| crystal | symmetry | case | functional | remark | result | expt. |
|---|---|---|---|---|---|---|
| Co<sub>9</sub>Mo | P-6m2, no. 187 | biaxially strained by +1.6% in the (0001) plane | SevenNet-0 (machine-learned potential) | - | volume 11.9 A^3/atom | - |
| ordered Ga<sub>0.75</sub>Al<sub>0.25</sub>P | Amm2, no. 38 | biaxially strained by -2% in the (001) plane | GGA-PBE | - | a-axis length 3.818 Å; lattice constant b 7.632 Å; length of lattice vector c 11.20 Å; mass density 3.664 g/cm^3; nearest-neighbor distance averaged over all atoms 2.366 Å; min. Al–1NN distance 2.363 Å | - |
| B2 LaMg | Pm-3m | - | MS2 | - | volume 30.6 A^3/atom | volume 31.17 Å³/atom (diffraction) |
| Mg4ZnSe5 | C2/m | - | GGA-PBE | - | mass density 4.497 g/cm^3; nearest-neighbor distance averaged over all atoms 2.723 Å; a-axis length 12.85 Å; lattice constant b 3.876 Å; length of lattice vector c 9.492 Å; cell angle beta (conventional cell) 119.4 deg | - |
| Zn3Sb2P4 | P-43m | - | GGA-PBEsol | - | volume 23.1 A^3/atom | - |
| TaSi<sub>3</sub>C<sub>4</sub> | P3m1, no. 156 | +1.5% [11-20] uniaxial strain | r²SCAN | - | a-axis length 3.143 Å; length of lattice vector c 21.10 Å; mass density 5.714 g/cm^3; nearest-neighbor distance averaged over all atoms 1.927 Å; min. Si–1NN distance 1.888 Å; maximum first-shell Si–neighbour separation r<sub>max</sub> 1.926 Å | - |
| Nb<sub>2</sub>ZrN<sub>3</sub> | P-62m, no. 189 | - | r²SCAN | - | near-Fermi-level density of states (DOS, window half-width ≈ 0.4 eV) 0.334 states/eV per atom | - |
| NiCo<sub>2</sub>Si<sub>6</sub> | Fmmm, no. 69 | - | GGA-PBEsol | - | volume 12.6 A^3/atom | - |
| ordered FeS<sub>0.25</sub>Te<sub>0.75</sub> | Pmm2, no. 25 | - | BLYP | doubtful: it relaxed to a cell whose proportions differ from the given one's by over 8% | calculated band-gap energy 0.00 eV | - |
| Sn<sub>3</sub>CuAu<sub>2</sub> | P6<sub>3</sub>/mcm, no. 193 | - | GGA-PBEsol | - | a-axis length 7.366 Å; length of lattice vector c 5.393 Å; mass density 10.66 g/cm^3; nearest-neighbor distance averaged over all atoms 2.685 Å; min. Cu–1NN distance 2.680 Å; maximum first-shell Cu–neighbour separation r<sub>max</sub> 2.696 Å | - |
| AgGaSSe | - | sheet, on the lattice of InGaSSe | GGA-PBE | - | nearest-neighbor distance averaged over all atoms 2.474 Å; vertical height h between the lowest and highest atoms 4.725 Å; ⟨d<sub>NN</sub>⟩ (Ag site, 4-fold coordination) 2.515 Å | - |
| ZnCd<sub>3</sub>Te<sub>2</sub>Se<sub>2</sub> | Pm, no. 6 | - | PET-OMat-S (machine-learned potential) | - | volume 31.3 A^3/atom | - |